crystal	symmetry	case	method	remark	result	experiment
Nb4Mo2Si3Ge	Amm2, no. 38	-	PET-OMat-S (machine-learned potential)	-	Hill-averaged shear modulus G_H 103.9 GPa; Hill Young's modulus E_H 264.5 GPa; largest normal-mode wavenumber at the simulation cell's Brillouin-zone center 446.0 cm-1; enthalpy of mixing ΔH_mix from the P4/mbm end members Nb2MoSi2 and Nb2MoGe2 0.709 meV atom⁻¹; VRH Poisson's ratio 0.273; speed of sound (longitudinal, polycrystalline) 6.628 km s⁻¹	-
rutile RuO2	-	substitutional bromine on the oxygen site, substituted fraction x = 1/16	DFT (PBEsol)	-	average DOS within approximately ±0.4 eV of the Fermi level 0.650 states/eV per atom	-
Sc2Cu2Bi	P4/mbm, no. 127	neutral vacancy on the copper sublattice, 30-site supercell	HSE06 hybrid DFT	-	average DOS within approximately ±0.4 eV of the Fermi level 0.405 states/eV per atom	-
MnRhCoZn	F-43m	(110) surface, 8.2 Å film	HSE06 hybrid DFT	-	average DOS within approximately ±0.2 eV of the Fermi level 0.303 states/eV per atom; spin polarization near the Fermi level -36.12 %; maximum local spin moment 4.229 μB	-
Sr8Cu7Pd	Amm2, no. 38	close dopant pair	r2SCAN+SOC	doubtful: it includes the strain energy of another functional's geometry	pair interaction energy (negative = attractive) 0.222 eV	-
stannite Cu2HgSnTe4	-	substitutional manganese on the copper site, substituted fraction x = 1/8	PBEsol+U	doubtful: the moment doesn't fit the electron count, so bands are partly filled on this k-mesh	net spin magnetic moment per cell 4.998 μB; maximum local spin moment 4.507 μB	-
Pd2AuSn4	R-3m	(0001) surface, 9.2 Å film	MS-PBEl	-	work function Φ 3.95 eV	-
Ba3Y4O9	R3, no. 146	substitutional antimony on the yttrium site (site 3 of 4), substituted fraction x = 1/8	HSE06 hybrid DFT	-	calculated largest eigenvalue gap in the neighborhood of the Fermi level 3.410 eV; calculated HOMO-LUMO gap 3.410 eV	undoped Ba3Y4O9 (R3): band gap = 5.59 eV (powder, diffuse reflectance)
NbW3S4Te4	Pm, no. 6	substitutional arsenic on the sulfur site (site 2 of 4), substituted fraction x = 1/8	HSE06+D3(BJ)	doubtful: the cell isn't fully relaxed	average DOS within approximately ±0.4 eV of the Fermi level 0.289 states/eV per atom	-
SrTa4O11	P6322, no. 182	substitutional chromium on the tantalum site (site 1 of 2), substituted fraction x = 1/8	HSE06 hybrid DFT	-	a-axis length 6.222 Å; unit-cell edge length c 12.14 Å; mean distance between the dopant and its 6 nearest neighbours 1.852 Å; volumetric strain based on volume per atom -2.495 %	-
ZrTiPd	I4mm, no. 107	-	DFT (PBEsol)	-	average DOS within approximately ±0.4 eV of the Fermi level 0.788 states/eV per atom	-
Zr10In3Bi3	P-62m, no. 189	neutral nitrogen interstitial, 32-atom supercell, referenced to the pure elements	DFT-LDA	doubtful: it includes the strain energy of another functional's geometry	formation enthalpy -4.61 eV	-
WInO4	P21/c, no. 14	-	HISS	-	average DOS within approximately ±0.4 eV of the Fermi level 0.294 states/eV per atom	-
A15 Mo3Ge	-	substitutional rhenium on the germanium site, substituted fraction x = 1/8	HSEsol	-	average DOS within approximately ±0.4 eV of the Fermi level 0.489 states/eV per atom	-
LaRhCuZn	R3m, no. 160	-	r2SCAN meta-GGA	-	a-axis length 4.300 Å; unit-cell edge length c 14.66 Å	-
La4In3(11-20) surface	R-3, no. 148	14.6 Å thin film	SevenNet-l3i5 (machine-learned potential)	-	surface energy σ 0.40 J/m2	-